{"formula": "21R-silicon carbide", "sg": "R3m", "case": "under 8 GPa pressure", "xc": "GFN1-xTB (tight binding)", "hole conductivity effective mass (directional harmonic mean) [m_e]": 0.900, "observed": "SiC (6H, P63mc): hole mass = 1 m_e (p-type, Hall measurements)"}
{"formula": "CaHgGe", "sg": "P4/nmm", "xc": "PET-MAD-S 1.6 (machine-learned potential)", "lowest q = 0 optical phonon frequency ν_opt (minus sign if imaginary) [cm-1]": 63.30}
{"formula": "Ba4Hf3Te10", "sg": "I4/mmm", "xc": "r²SCAN", "density [g/cc]": 6.277, "mean nearest-neighbor separation [Å]": 3.000, "unit-cell edge length a [Å]": 5.605, "c-axis lattice parameter [Å]": 39.76, "avg. 1NN shell distance (Te site) [Å]": 2.831}
{"formula": "Ir2RhS8", "sg": "P-1", "xc": "rMS-RPBEl", "mean density of states in a window of roughly ±0.4 eV centred on EF [states/eV per atom]": 0.312}
{"formula": "FePt6Au", "sg": "I4/mmm", "case": "on the lattice of FePt6Cu", "xc": "PBEsol+DMFT", "maximum PM-phase persistent d-shell moment [μB]": 2.900, "largest instantaneous d-shell magnetic moment [μB]": 3.044}
{"formula": "rhombohedral CGeSi12", "sg": "R3m", "xc": "GGA-PBEsol", "formation energy [eV/atom]": 0.15}
{"formula": "tetragonal carbon dioxide (CO2)", "sg": "P42/mnm", "case": "under 2 GPa pressure", "xc": "rVV10", "average volume per atom [Å³ per atom]": 12.3, "observed": "CO2 (Pa-3) at ambient pressure: volume = 14.82 Å³/atom (150 K, diffraction)"}
{"formula": "hexagonal C2Ga2MnV3", "sg": "P-6m2", "xc": "r²SCAN", "formation energy [eV/atom]": -0.51}
{"formula": "K8NaLi3Sb4", "sg": "Imm2", "xc": "PET-MAD-S 1.6 (machine-learned potential)", "lowest q = 0 optical phonon frequency ν_opt (minus sign if imaginary) [cm-1]": 44.72}
{"formula": "monoclinic Ag3Se4Te", "sg": "C2/m", "case": "C2/m-type order, 42% pairs of dissimilar atoms", "xc": "r²SCAN", "theoretical E_gap [eV]": 0.00}
{"formula": "La2FeZnO6", "sg": "R-3", "xc": "PBEsol+DMFT", "theoretical E_gap [eV]": 0.00}
{"formula": "trigonal As2GaIn", "sg": "P3m1", "xc": "SCAN", "formation energy [eV/atom]": -0.31}
{"formula": "tetragonal AlGaIr2Mn2Ti2", "sg": "P-4m2", "xc": "DFT-LDA", "net magnetization [μB per atom]": 0.22}
{"formula": "tetragonal CuNi3P4Sr2", "sg": "P-4m2", "xc": "r²SCAN", "mean density of states in a window of roughly ±0.2 eV centred on EF [states/eV per atom]": 0.470}
{"formula": "Mg2Pd6B", "sg": "Fm-3m", "xc": "GGA-PBEsol", "B0 [GPa]": 160}
{"formula": "tetragonal CoFe3Pt4", "sg": "I4/mmm", "xc": "r²SCAN", "remark": "not the ground state; doubtful: the cells may be in different spin or electronic states, so their differences needn't come from the stated change", "average volume per atom [Å³ per atom]": 13.8}